formula & symmetry & case & measured & functional & remark & result \\
\hline
Al$_{2}$PbS$_{4}$ & #66 & +2% biaxial strain in the (001) plane & - & HSE06@PBE & - & calculated minimum direct band gap 3.472 eV \\
gallium(II) sulfide (GaS) & #187 & +3% biaxial strain in the (0001) plane & unstrained GaS (P63/mmc): volume = 21.57 Å³/atom (diffraction) & PBE+D3(BJ) & - & average volume per atom 22.3 A^3/atom \\
Ti$_{2}$CO$_{2}$ & #119 & at 2 GPa & - & DFT-PBE & - & calculated bandgap energy 0.96 eV \\
MnCdS$_{2}$ & #156 & - & - & HSE03 & not the ground state & largest atomic spin magnetic moment 4.486 Bohr magnetons \\
ScGeInTe$_{4}$ & #119 & - & - & PET-MAD-S 1.6 (machine-learned potential) & without LO-TO splitting & ω$_{max}$(Γ) 195 cm⁻¹ \\
TiHfSrBaO$_{6}$ & #25 & - & - & DFT-PBEsol & - & bulk modulus K 152 GPa \\
YRb$_{2}$Te$_{2}$F & #65 & - & - & PET-MAD-S 1.6 (machine-learned potential) & - & G$_{H}$ 13.37 GPa; Hill-averaged Young's modulus 35.69 GPa; polycrystalline Poisson's ratio ν (Hill average) 0.335; longitudinal wave velocity of the polycrystalline aggregate 3.484 km/s; polycrystalline shear wave velocity 1.738 km/s; elastic-constant Debye temperature T$_{D}$ 180.3 K \\
Pt3SeS5 & - & sheet & - & DFT-PBEsol & doubtful & valence band maximum below the vacuum level 6.35 eV \\
magnesium antimonide (Mg$_{3}$Sb$_{2}$) & #164 & -3% biaxial strain in the (10-10) plane, other dimensions held & - & DFT-PBEsol & - & total energy per atom referenced to zero strain 16.06 meV/atom; avg. in-plane stress (+ = tension) -3.526 GPa \\
CoK$_{2}$C$_{2}$O$_{6}$ & #43 & - & - & PBE+U & - & largest atomic spin magnetic moment 2.690 Bohr magnetons \\
tetragonal STO & #140 & - & volume = 11.84 Å³/atom (diffraction) & DFT-PBE & - & average volume per atom 12.2 A^3/atom \\
MnPd2Sb & Fm-3m & on the lattice of MnNi2Sb & - & DFT-PBEsol & - & average DOS within approximately ±0.2 eV of the Fermi level 0.433 states/eV per atom; mean Fermi velocity ⟨v$_{F}$⟩ 5.803 10⁵ m/s; spin polarization P close to the Fermi level -17.67 %; elastic stiffness c11 324.2 GPa; elastic stiffness c12 362.4 GPa; elastic stiffness c44 150.5 GPa \\